Computed values

Compound & Space group & Case & measured & Theory & Remark & Result \\
\hline
TiMoS2Se2 & P3m1 & - & - & RPBE & - & density of states within about 0.4 eV of the Fermi level 0.281 states/eV per atom \\
SnIn(010) surface & C2/m, #12 & 5.1 Å slab & - & PBEsol & - & surface energy 0.48 J/m² \\
BaAg2SnSe4 & I222 & neutral Ag-on-Sn antisite, 32-atom cell & undoped BaAg2SnSe4 (I222): band gap 1.42 eV (298 K, diffuse reflectance) & B3LYP & doubtful & theoretical widest gap near the Fermi level 0.907 eV \\
ZrTi2H3 & Ama2 & neutral Ti vacancy (site 1 of 2), 24-atom cell & - & PBE & - & density of states within about 0.4 eV of the Fermi level 0.662 states/eV per atom \\
Ga$_{3}$As$_{2}$Sb(010) surface & Imm2, #44 & 12.3 Å slab & - & PET-OMAD-S (machine-learned potential) & - & surface energy 0.65 J/m² \\
CuBiSeO & P4/nmm, #129 & neutral missing oxygen atom, periodic cell with 32 atoms & undoped CuBiSeO (tetragonal ZrCuSiAs type, P4/nmm): band gap 0.8 eV (powder, 300 K, UV-Vis diffuse reflectance) & HSE03 & - & theoretical widest gap near the Fermi level 1.018 eV; theoretical gap between filled and empty levels 1.018 eV \\
HgZn5S3Se3 & P3m1 & Al substituting for Zn (site 1 of 5), 1 in 15 & - & PBEsol & - & lattice constant a 3.954 Å; lattice constant c 19.58 Å; mean distance from the doped site to its 4 nearest neighbours 2.420 Å; change in volume per atom 1.279 % \\
Al$_{4}$PAs$_{2}$Sb & P3m1, #156 & - & - & r²SCAN+D3(BJ) & doubtful & electron effective mass 0.34 electron masses \\